PBE gives monoclinic zirconium hafnium carbide (ZrHf5C6) [C2/m, monoclinic] a cell volume per atom of 12.6 A^3/atom.
PBE predicts that cubic yttrium nitride (YN) [F-43m, cubic] has a calculated largest eigenvalue gap in the neighborhood of the Fermi level of 2.047 eV and a calculated electronic gap between occupied and empty levels of 2.047 eV. When YN (Fm-3m) is measured, the band gap is 1.5 eV.
PBE predicts that θ-CuAl2 [I4/mcm, tetragonal] (remark: doubtful: it includes the strain energy of another functional's geometry) has a formation energy from the elements of -0.16 eV/atom. Experimentally, it has a formation enthalpy of -9.75 kcal/mol (298 K).
PBEsol predicts that a (110) slab of tetragonal Mn2CoPd intermetallic [P4/mmm, tetragonal] (6.2 Å slab) has a work function of 4.68 eV.
PBEsol predicts that a (0001) slab of trigonal Au2Ag intermetallic [P-3m1, trigonal] (14.1 Å slab) has a DOS near EF (about ±0.2 eV) of 0.278 states/eV per atom.
PBE predicts that a (110) slab of cubic ruthenium germanide (RuGe) [Pm-3m, cubic] (8.6 Å slab) has a surface formation energy of 1.30 J/m2.
PBEsol predicts that the (110) surface of Mg3ZnO4 [P4/mmm] (8.5 Å film) has a calculated smallest valence-to-conduction band gap at the same k-point of 2.806 eV.
LDA predicts that the (010) surface of Ga [Cmce] (11.6 Å film) (remark: doubtful: it includes the strain energy of another functional's geometry) has a surface formation energy of 1.13 J/m2. Experimentally, Ga (Cmce) has a mean surface energy of 0.77 J/m² (293 K).
PBE predicts that a (0001) slab of C40 TaGe2 (6.7 Å slab) (remark: doubtful: it includes the strain energy of another functional's geometry) has a surface formation energy of 1.76 J/m2.
PBEsol gives a neutral Mg-on-Ge antisite in MgGeN2 [P3m1] (36-atom cell, from the pure elements) an energy of formation of 0.54 eV.
PBE gives the (001) surface of NiSb2 [Pnnm] (7.8 Å film) a DOS near EF (about ±0.2 eV) of 0.579 states/eV per atom.
r²SCAN gives the (11-20) surface of ZnHgSTe [P3m1] (4.3 Å film) an average nearest-neighbor distance of 2.383 angstrom, a distance between the top and bottom atomic planes of the slab of 2.741 angstrom and a minimum nearest-neighbour distance of 2.249 angstrom.
PET-OMat-S+D3(BJ) (machine-learned potential) gives a (10-11) slab of rh-In2O3 (4.6 Å slab) a surface formation energy of 1.32 J/m2.
GLLB-SC gives a 2D slab of α-MgCl2 (layer count 3) a calculated smallest valence-to-conduction band gap at the same k-point of 9.955 eV. As measured, bulk MgCl2 (R-3m) has a band gap of 9.2 eV.
PBE predicts that a (10-10) slab of wurtzite InP (14.5 Å slab) has an average nearest-neighbor distance of 2.543 angstrom, a distance between the top and bottom atomic planes of the slab of 12.66 angstrom and a minimum nearest-neighbour distance of 2.469 angstrom.
LDA predicts that the (100) surface of ThCr2Si2-type BaPd2As2 [I4/mmm] (8.9 Å film) has a calculated band gap of 0.00 eV. Experimentally, bulk BaPd2As2 (I4/mmm) has a band gap of 0 eV (a metal, no gap).
HSE06@PBE predicts that monoclinic Cd4S2SeTe [Pm, monoclinic] has a calculated band gap of 0.99 eV.
PBE gives a (110) slab of half-Heusler MnNiSb (4.2 Å slab) an average nearest-neighbor distance of 2.433 angstrom, a distance between the top and bottom atomic planes of the slab of 2.354 angstrom and a minimum nearest-neighbour distance of 2.373 angstrom.
rev-vdW-DF2 gives a 2D slab of monoclinic tantalum tin selenide (TaSnSe4) [P2/m, monoclinic] (layer count 2) a work function of 5.55 eV.
WC predicts that the (10-10) surface of w-BN [P63mc] (8.8 Å film) has an ionization potential (IP) of 6.38 eV.
LAK gives a neutral N-site vacancy (site 8 of 8) in monoclinic Sn3GeSi2N8 [Pm, monoclinic] (28-atom supercell, referenced to the pure elements) (remark: doubtful: it includes the strain energy of another functional's geometry) an energy of formation of 1.48 eV.
PBE predicts that an As substitutional on N (site 4 of 4) in rhombohedral ZrHf4CN4 [R3m, rhombohedral] (dopant: As, 6.25%) has a DOS near EF (about ±0.4 eV) of 0.294 states/eV per atom.
r²SCAN predicts that the (010) surface of TiW7 [Cmmm] (6.7 Å film) has a surface formation energy of 3.44 J/m2.
r²SCAN gives a (101) slab of tetragonal lanthanum ruthenium phosphide (LaRu2P2) [I4/mmm, tetragonal] (7.6 Å slab) a DOS near EF (about ±0.2 eV) of 0.766 states/eV per atom.
r²SCAN gives a (11-20) slab of trigonal In3NP2 [P3m1, trigonal] (7.9 Å slab) a surface formation energy of 0.55 J/m2.
PBEsol+D3 gives the (100) surface of LaAlO3 [I4/mcm] (5.4 Å film) (remark: doubtful: it includes the strain energy of another functional's geometry) a surface formation energy of 1.77 J/m2.
r²SCAN gives neutral Ge on the Sn site (site 1 of 2) in monoclinic SnGeSiN4 [Pm, monoclinic] (28-atom supercell, referenced to the pure elements) an energy of formation of -1.57 eV.
PBE gives tetragonal calcium manganese silicide (CaMnSi) [P4/nmm, tetragonal] a DOS near EF (about ±0.4 eV) of 0.717 states/eV per atom, a spin polarisation near the Fermi level of -18.02 % and a largest atomic spin magnetic moment of 2.071 μ_B. As measured, it has an ordered moment of 3.27 μB (powder, for Mn, neutron diffraction).
TPSS predicts that an Al substitutional on Ru in tetragonal ruthenium iridium oxide (RuIrO4) [P-421m, tetragonal] (1-in-4 replacement) has a DOS near EF (about ±0.4 eV) of 0.461 states/eV per atom.
PBEsol predicts that a neutral Al-site vacancy in cubic magnesium copper aluminum oxide (MgCuAl4O8) [F-43m, cubic] (28-site supercell) has an average displacement of first-nearest-neighbor atoms away from the defect site of 0.190 angstrom and a max. displacement of host atoms of 0.214 angstrom.
r²SCAN predicts that a (010) slab of monoclinic In2SbAs [Cm, monoclinic] (13.4 Å slab) (remark: doubtful: it includes the strain energy of another functional's geometry) has a surface formation energy of 0.49 J/m2.
SevenNet-l3i5 (machine-learned potential) gives a Cl substitutional on N in tetragonal Hf2CN [P4/mmm, tetragonal] (1-in-8 replacement) a substitution energy of 3.10 eV.